Simulation summary

At the PBE+U level, CaV4O7 in C2/c shows a net magnetic moment μ of 0.67 Bohr magnetons per atom.
At the PBE level, Fe2CoNi in P4/mmm shows a net magnetic moment μ of 1.90 Bohr magnetons per atom.
At the r2SCAN level, Mn5Ga3Al2 in C2/m shows a net magnetic moment μ of 1.37 Bohr magnetons per atom.
At the PBE level, ilmenite nickel titanate shows a net magnetic moment μ of 0.40 Bohr magnetons per atom. As measured, it has a saturation moment per atom of 0.446 μB (in a saturating field, 1.5 K, pulsed-field magnetisation).
According to PBE, Pb2HfRuO6 in I4/m has a net magnetic moment μ of 0.20 Bohr magnetons per atom.
According to r2SCAN, Sr2HfRuO6 in C2/m ((001)-plane biaxial strain: +3%) has a net magnetic moment μ of 0.20 Bohr magnetons per atom.
According to PBE, CoCu in P63/mmc (+1.6% uniaxial strain along [1-100]) has a net magnetic moment μ of 0.78 Bohr magnetons per atom.
At the optB88-vdW level, MnFePtNi5 in P4/mmm (biaxially strained by -3% in the (100) plane, cell otherwise fixed) shows a net magnetic moment μ of 1.16 Bohr magnetons per atom.